Simulation summary

| formula | space group | system | theory | cell volume per atom [A^3/atom] | observed |
|---|---|---|---|---|---|
| CuAuLi8 | I41/a | -0.5% (001) biaxial strain | r²SCAN | 16 | - |
| BaCoZnAl | R3m | +1.5% biaxial strain in the (11-20) plane | r²SCAN | 23 | - |
| KCu4S3 | P4/mmm | - | MACE-MPA-0 (machine-learned potential) | 18 | - |
| Rh2Pd3 | R-3m | at 4 GPa | r²SCAN | 14 | - |
| lithium metaaluminate | R3m | - | MACE-MPA-0 (machine-learned potential) | 10 | LiAlO2 (P41212): volume = 10.52 Å³/atom (diffraction) |
| GaAlBAs3 | Cm | - | PET-OMAD-S (machine-learned potential) | 19 | - |
| Zr2SSeTe2 | Pmm2 | - | GGA-PBEsol | 28 | - |
| Ga5Al3N8 | Amm2 | - | GGA-PBEsol | 11 | - |
| tetragonal strontium hafnium oxide | I4/mcm | - | PET-MAD-S 1.6 (machine-learned potential) | 14 | - |
| wolframite-type NiMoO4 | P2/c | -3% biaxial strain in the (001) plane | SevenNet-l3i5 (machine-learned potential) | 11 | - |
| B3N2As | R32 | - | rVV10 | 13 | - |
| SnAt2 | R-3m | - | r2SCAN+rVV10 | 43 | - |